DFT results

We ran phonons alone in PBEsol, with the spins held in order, at 300 K on Fe$_5$Ir$_4$ (space group I4/mmm) and found that its electron MFP for e-ph scattering ℓ$_e$-ph(300 K) is 2.4 nm and its resistivity due to electron-phonon scattering at 300 K is 58.34 μΩ·cm.
We ran r2SCAN, for the best-conducting or the mean polarisation on Zr$_3$AlC (space group Cmcm) (remark: above a zero of ε1 at 1.76 eV that is too damped to count) and found that its first plasmon energy E$_p$ (best-conducting or mean polarisation) is 17.01 eV.
We ran r2SCAN+rVV10 on Na$_2$Pb$_3$S$_4$ (space group C2/m) and found that its formation enthalpy is -0.83 eV per atom.
We ran r2SCAN, for the best-conducting or the mean polarisation on La-4310 (space group I4/mmm) (remark: above a zero of ε1 at 1.02 eV that is too damped to count) and found that its first plasmon energy E$_p$ (best-conducting or mean polarisation) is 11.87 eV.
When a (1 2 2) slab of Pd$_4$Cu$_5$Al (space group P$\bar{1}$) is calculated with r2SCAN meta-GGA, the E$_{surf}$ is 1.56 J/m².
We ran r2SCAN meta-GGA on Au$_2$ZnAl$_2$ (space group P$\bar{3}$m1) and found that its modulus of elasticity in shear is 31 GPa and its Young's modulus of elasticity is 85 GPa.
When CdIn$_2$GeN$_4$ (space group Pmn2$_1$) is calculated with r2SCAN meta-GGA, the magnetic moment is 0.00 μB per atom.
We ran r2SCAN meta-GGA on Tc$_2$Si (space group Pnma) and found that its formation enthalpy is -0.27 eV per atom.
We ran HSE06 hybrid DFT on zinc-blende GaP (space group F-43m) and found that its calculated direct band gap is 2.78 eV. In the lab, it shows a smallest direct gap of 2.8 eV (zincblende, Γ15v to Γ1c).
When a (1 1 $\bar{1}$) slab of TaVC (space group P2/m) is calculated with r2SCAN+rVV10, the WF is 4.64 eV.
We ran r2SCAN+rVV10 on monoclinic silver orthovanadate and found that its volume is 14.1 Å^3/atom. In experiments on it, the volume is 14.55 Å³/atom (153 K, diffraction).
When BeZnGe$_2$As$_4$ (space group I$\bar{4}$) is calculated with r2SCAN meta-GGA, the magnetic moment is 0.00 μB per atom.
When C3A (space group R$\bar{3}$) is calculated with PBE0, the volume is 13.7 Å^3/atom. Experiment gives Ca3Al2O6 (Pm-3m) a volume of 13.43 Å³/atom (diffraction).
When bilayer Ruddlesden-Popper Sr$_3$Mo$_2$O$_7$ is calculated with r2SCAN meta-GGA, the volume is 13.6 Å^3/atom.
We ran the Boltzmann equation for a metal (on r2SCAN's electron-phonon coupling, with PBEsol's spin-orbit correction) on La$_{10}$Sn$_4$O$_3$ (space group I4/mmm) and found that its electron λ$_{mfp}$ (300 K, r2SCAN, any SOC correction applied) is 2.3 nm, its resistivity due to electron-phonon scattering at 300 K is 88.89 μΩ·cm, its 300 K resistivity of 8-nm-wide square nanowires from r2SCAN, corrected for spin-orbit interaction where applicable is 75.2 μΩ·cm, its r2SCAN Drude scattering time τ of electrons at 300 K, including any SOC correction is 5.7 fs, its maximum-to-minimum directional resistivity ratio from r2SCAN with any spin-orbit coupling correction is 3.89 and its lowest principal value of ρ$_e$-ph at 300 K from r2SCAN with any correction for spin-orbit interaction is 66.88 μΩ·cm.
We ran r2SCAN meta-GGA on a (10$\bar{1}$1) slab of Zr$_2$CSb (space group P6$_3$/mmc) and found that its E$_{surf}$ is 1.48 J/m².